When unstrained V (Im-3m) is measured, the volume is 13.88 Å³/atom (diffraction). MACE-MPA-0 (machine-learned potential) gives bcc V (under biaxial strain of -2% in the (111) plane) a mean atomic volume of 13.2 Å³ per atom. r2SCAN predicts that rhombohedral In4AuNi2 (R-3m, no. 166) has a wavenumber of the lowest-lying optical phonon at the Brillouin zone centre (negative if imaginary) of 72.73 cm^-1. r2SCAN gives monoclinic ordered CaAl1.5Ga0.5Se4 (Pm, no. 6) a calculated bandgap energy of 3.00 eV. CHGNet 0.3.0 (machine-learned potential) predicts that rhombohedral FeCrBaP2O8 (R3, no. 146) (remark: without LO-TO splitting) has a top zone-centre optical mode of 1030 cm^-1. PBEsol gives tetragonal HgPbSeTe (P4mm, no. 99) (keeping the PbSnSeTe lattice) an electronic density of states near the Fermi level (within about 0.2 eV) of 0.510 states/eV per atom. WC gives trigonal Co8W2MoTa (P3m1, no. 156) (remark: doubtful: the average over energy may be far from the value at the Fermi level itself, and can even change the other way) an electronic density of states near the Fermi level (within about 0.4 eV) of 1.466 states/eV per atom. GFN1-xTB (tight binding) predicts that orthorhombic Pd7Pt (Cmmm, no. 65) has a mean atomic volume of 16.0 Å³ per atom. r2SCAN gives MnFe3Co2Ni2 (Amm2) (at 5 GPa) an electronic density of states near the Fermi level (within about 0.2 eV) of 0.812 states/eV per atom, a spin polarization near EF of -61.40 % and a largest local magnetic moment (spin contribution) of 3.166 μB. WC gives monoclinic Zn4Ba3Ge2 (C2/m, no. 12) (remark: doubtful: it includes the strain energy of another functional's geometry) a formation energy from the elements of -0.37 eV/atom. r2SCAN gives orthorhombic VK2Cl3F (Immm, no. 71) (AFM, alternating (110) planes) a largest local magnetic moment (spin contribution) of 2.646 μB. PBEsol predicts that rhombohedral InLaSeTe (R3m, no. 160) has a wavenumber of the lowest-lying optical phonon at the Brillouin zone centre (negative if imaginary) of 53.25 cm^-1, a relative permittivity εr (electronic contribution, averaged over directions) of 10.47 and a static refractive index n(0) averaged over directions of 3.236. revM06 gives monoclinic Bi3SbS3 (P21/m, no. 11) (under biaxial strain of -1% in the (100) plane) a calculated bandgap energy of 2.42 eV. PET-OMat-S (machine-learned potential) gives WO3 (Pm-3m) (+4.5% shear strain between [110] and [001]) an elastic strain energy of 6.567 meV atom⁻¹ and a stress in shear of 3.054 GPa. HSE06 gives tetragonal GdSH (P4/nmm, no. 129) a total magnetic moment per atom of 2.33 μB per atom. PBEsol gives orthorhombic HgCaBaP2 (Cmc21, no. 36) a directionally averaged hole effective mass (harmonic mean) of 0.231 m_e. r2SCAN gives Cr2GeN (P63/mmc) an electronic density of states near the Fermi level (within about 0.2 eV) of 0.487 states/eV per atom, a spin polarization near EF of 10.44 % and a largest local magnetic moment (spin contribution) of 2.682 μB. EV93 gives CuAlSnSe4 (I-4) an absorption edge at α = 10 μm⁻¹ of 1.678 eV, a reflectivity at 589 nm of 22.87 %, a n at 589 nm of 2.650, an absorption index k at 589 nm of 0.649, a n at 193 nm of 2.108 and an absorption index k at 193 nm of 2.029. PBEsol predicts that rhombohedral Al4NiCo2 (R-3m, no. 166) has an electronic density of states near the Fermi level (within about 0.2 eV) of 0.423 states/eV per atom, a Voigt–Reuss–Hill shear modulus of 94.56 GPa, a Young's modulus (Voigt–Reuss–Hill average) of 236.0 GPa, a C11 of 296.3 GPa, a C12 of 99.34 GPa and a C13 of 87.23 GPa. r2SCAN+SOC predicts that MoPt3 (Pmmm) has a formation energy from the elements of -0.25 eV/atom. PBEsol gives FeVP2O8F2 (P-1) a length of lattice vector a of 5.009 Å, a b-axis length of 5.154 Å, a unit-cell parameter c of 7.255 Å, a theoretical density of 3.378 g/cm3 and a mean NN distance of 1.632 Å. In the lab, Co2YGe2 (I4/mmm) shows a = 3.97, c = 10.06 Å (ThCr2Si2-type tetragonal, 300 K, powder x-ray diffraction). PBEsol gives tetragonal Co2YGe2 (I4/mmm, no. 139) a theoretical density of 7.667 g/cm3, a mean NN distance of 2.451 Å, a length of lattice vector a of 3.902 Å, a unit-cell parameter c of 10.02 Å and a mean Y-site bond distance (CN = 16) of 3.108 Å. HSE06 gives rhombohedral TaTlF6 (R-3m, no. 166) a mean atomic volume of 19.0 Å³ per atom. PBEsol gives tetragonal AlPt4 (I4/m, no. 87) an electronic density of states near the Fermi level (within about 0.2 eV) of 1.045 states/eV per atom. r2SCAN gives hexagonal Fe4BaO7 (P63/m, no. 176) (uniaxially strained by +2.25% along [1-100]) (remark: not the ground state) a largest local magnetic moment (spin contribution) of 4.099 μB, an elastic strain energy of 2.681 meV atom⁻¹ and an axial stress under uniaxial loading (tensile positive) of 2.793 GPa.